First-principles data

[GGA-PBE] Fe2CoNi (space group Pmmm): V/N = 11 Å3/atom
[GGA-PBEsol] AgAuPdSn (space group Pmn2_1), (100) slab, film 7.0 angstroms in thickness: γ_surf = 0.9 J m-2
[GGA-PBEsol] FePtSi4 (space group R-3m), neutral Pt vacancy defect (Vac_Pt), simulation box of 24 atoms: average outward displacement of the defect's nearest neighbors = -0.044 Å, largest displacement of a host atom = 0.101 Å
[RPBE] InCr3O4Cl4, free-standing 2D crystal: magnetic moment = 0.8 Bohr magnetons per atom
[GGA-PBE] NiAs2O6 (space group P-31m), neutral As vacancy, 27-atom cell: average outward displacement of the defect's nearest neighbors = 0.122 Å, largest displacement of a host atom = 0.215 Å
[r²SCAN] lead fluoride (PbF2) (space group P4_12_12), (001) slab, film 8.0 angstroms in thickness: EA = 1.8 eV
[GGA-PBEsol] Cd3Zn2S3Se2 (space group R3m): V/N = 24 Å3/atom
[PET-MAD-S 1.6+D3(BJ) (machine-learned potential)] Ge3Hf3N8 (space group C2): Hill-averaged shear modulus GH = 39.76 GPa, Young's modulus (Voigt–Reuss–Hill average) = 109.8 GPa, highest Γ-point phonon frequency of the simulation cell = 866.1 cm-1, isotropic Poisson ratio (VRH) = 0.381, longitudinal wave speed cL in a polycrystal = 4.979 km s⁻¹, vt (polycrystal) = 2.180 km s⁻¹
[B3LYP] alpha-silicon nitride (space group P31c), C-on-N substitution (C_N) (site 2 of 4), 1 of 16 replaced (remark: doubtful): M_tot per cell = 0.000 μB, maximum site-projected spin moment = 0.000 μB
[PBE0] MgZn3O4 (space group Pm): theoretical widest band gap in the vicinity of the Fermi level = 3.645 eV, theoretical energy gap between occupied and unoccupied states = 3.645 eV; vs experimental value: MgZn3O4 (alloy, P63mc): band gap 3.83 eV (film, optical absorption)
[SCAN] GeSi8C3 (space group Cm), neutral Si vacancy (site 4 of 8), 36-atom cell, from the pure elements (remark: doubtful: it includes the strain energy of another functional's geometry): formation energy E_f = 0.7 eV
[GGA-PBE] HfZrAu4 (space group C2/m), (100) surface, 13.1 Å film (remark: doubtful: it includes the strain energy of another functional's geometry): γ_surf = 1.7 J m-2